* Sb4S3Te3 (Cm, no. 8), ultrathin sheet, 1 ML: DFT (LDA) (remark: doubtful: it includes the strain energy of another functional's geometry) formation energy -0.13 eV atom⁻¹
* MoP (P-6m2), (11-20) surface, 14.6 Å film: DFT-PBE E_surf 2.36 J/m^2
* antiperovskite Sr3PbO: DFT-PBE lattice parameter a 5.203 Å; vs experimental value: a = 5.15 Å (diffraction)
* CaF2-type NiSi2, (110)-oriented surface, film thickness 17.3 Å: DFT-r2SCAN work function 4.69 eV; vs experimental value: NiSi2 (Fm-3m): work function 5.03 eV
* CoNiSi4 (I41/amd, no. 141), (110)-oriented surface, film thickness 5.7 Å: DFT (LDA) D(E) averaged from about 0.2 eV below to about 0.2 eV above EF 0.581 states/eV per atom
* MgZn3O4 (Amm2), Cu substituting for Zn (site 1 of 2), 1 in 12: SevenNet-0 (machine-learned potential) ΔE_sub 2.36 eV
* SnSi5C4Ge2 (P3m1, no. 156): DFT-PBE D(E) averaged from about 0.4 eV below to about 0.4 eV above EF 0.167 states/eV per atom
* Pd2Ga (Pnma), (001) surface, 11.7 Å film: DFT-PBEsol work function 4.58 eV
* GeBiSbTe4 (R3m, no. 160), ultrathin sheet, 1 ML: r2SCAN+rVV10 (remark: doubtful) electron affinity χ 4.17 eV
* Al3Ni (Pm-3m, no. 221): DFT-PBEsol formation energy -0.20 eV atom⁻¹; vs experimental value: Al3Ni (orthorhombic, Pnma): formation enthalpy -150.6 kJ/mol (298 K)
* NbSiC2 (R3m, no. 160), substitutional aluminum impurity at the silicon site (Al_Si), 1 of 7 replaced: DFT-PBE (remark: doubtful: it includes the strain energy of another functional's geometry) ΔE_sub -0.37 eV
* CoAl (C2/m, no. 12), (001)-oriented surface, film thickness 11.6 Å: DFT-r2SCAN D(E) averaged from about 0.2 eV below to about 0.2 eV above EF 0.522 states/eV per atom, spin polarisation near the Fermi level -19.40 %, largest atomic spin magnetic moment 1.452 μ_B
* AuIn (P4/mmm, no. 123), (110)-oriented surface, film thickness 15.6 Å: PET-OMAD-S (machine-learned potential) E_surf 0.46 J/m^2
* Mg3ZnO4 (C2/m, no. 12), (010)-oriented surface, film thickness 4.5 Å: PBE+D3(BJ) (remark: doubtful: it includes the strain energy of another functional's geometry) E_surf 2.53 J/m^2
* W2S2SeTe (P3m1, no. 156), neutral sulfur self-interstitial (S_i), cell size N_atoms = 24: r2SCAN+D3(BJ) (remark: doubtful: the cells may differ in a second way, such as a distortion that only some of them made, so their differences needn't come from the stated change) maximum change in position of a host atom 1.631 Å
* CdZn2S3 (I-4m2, no. 119), (100)-oriented surface, film thickness 5.9 Å: DFT (LDA) E_surf 0.74 J/m^2